DFT results

1. BaGa$_2$ in P4/nmm: DFT-PBEsol volume 26.9 Å³/atom
2. OsPb in P2$_1$3: DFT-PBEsol density 17.75 g/cm³, mean distance to the nearest neighbour 2.743 Å, lattice constant a 5.298 Å, mean distance from the Pb site to its 4 nearest neighbours 2.743 Å
3. TiMo2Ni9 in R3m: PET-OMat-S (machine-learned potential) (remark: without LO-TO splitting) top optical phonon 267 cm-1
4. IrCoNi$_2$Si$_4$ in Pm, -2.4% biaxial strain in the (001) plane: DFT-PBEsol longest distance from Si to its first shell of neighbours 2.641 Å, strain normal to the (001) plane 2.482 %
5. rock-salt LaSb: r²SCAN+D4 volume 35.0 Å³/atom; vs measured: volume = 33.93 Å³/atom (diffraction)
6. ordered Ge$_{0.25}$Si$_{0.75}$C in P3m1, -0.5% biaxial strain in the (0001) plane: PET-OMat-S (machine-learned potential) volume 10.8 Å³/atom
7. PtNi$_2$ in Cmcm: MACE-MPA-0 (machine-learned potential) energy of formation -0.07 eV/atom
8. PtAl$_2$ in I4/mmm, -2% biaxial strain in the (001) plane: PW91 volume 15.0 Å³/atom; vs measured: unstrained PtAl2 (Fm-3m): volume = 17.20 Å³/atom (diffraction)
9. In$_2$GaAlN$_4$ in P3m1: DFT (LDA) hole mass (harmonic mean over directions) 0.291 m_e
10. Ni$_2$CrGaO$_5$ in P6$_3$/mmc: DFT-r2SCAN largest spin moment on one atom 2.980 μB
11. FePtPd2 in Fm-3m, at 8 GPa: DFT-PBE theoretical band gap 0.00 eV
12. ZnCdSeTe in Pmm2: PBE+D3(BJ) mean electron mass 0.07 m_e
13. LiLa$_2$FeO$_6$ in R$\bar{3}$, +2.4% biaxial strain in the (0001) plane, other dimensions held: CHGNet 0.3.0 (machine-learned potential) energy relative to the unstrained cell 8.939 meV/atom, mean in-plane stress, positive in tension 4.673 GPa
14. LiBPbO4 in I-4: SevenNet-l3i5+D3(BJ) (machine-learned potential) bulk modulus 71 GPa
15. LaYO$_3$ in P3m1: DFT (LDA) energy of formation -3.86 eV/atom
16. InAlPSb in Pmm2, +0.75% uniaxial strain along [100]: optB88-vdW volume 28.5 Å³/atom
17. Ti$_2$NP in R$\bar{3}$m: DFT-PBE density of states within about 0.2 eV of the Fermi level 0.395 states/eV per atom, mean Fermi velocity 2.835 10⁵ m/s
18. ordered NiSi$_{0.25}$Ge$_{0.75}$ in Pm, +1% biaxial strain in the (100) plane: DFT-PBEsol volume 12.9 Å³/atom
19. Sr$_2$BiAsO$_6$ in I4/m, -1.5% biaxial strain in the (001) plane: HSE06@PBE theoretical band gap 2.80 eV
20. In$_2$GaAs$_3$ in I$\bar{4}$m2, -2.4% biaxial strain in the (001) plane: PET-OMat-S (machine-learned potential) lowest optical phonon at the zone centre (negative if imaginary) 47.76 cm⁻¹
21. Pb$_2$Se$_2$VO$_8$Cl in P2$_1$: RPBE (remark: doubtful) mean electron mass 1.86 m_e
22. In4Ga3As7 in R3m, R3m order with 29% unlike pairs: DFT-PBE volume 27.1 Å³/atom
23. CuMg in Pm$\bar{3}$m, +1.5% shear strain between [001] and [110]: DFT-r2SCAN (remark: without LO-TO splitting) top optical phonon 249 cm-1
24. GaB$_2$N$_2$Sb in Cm: rVV10 energy of formation -0.19 eV/atom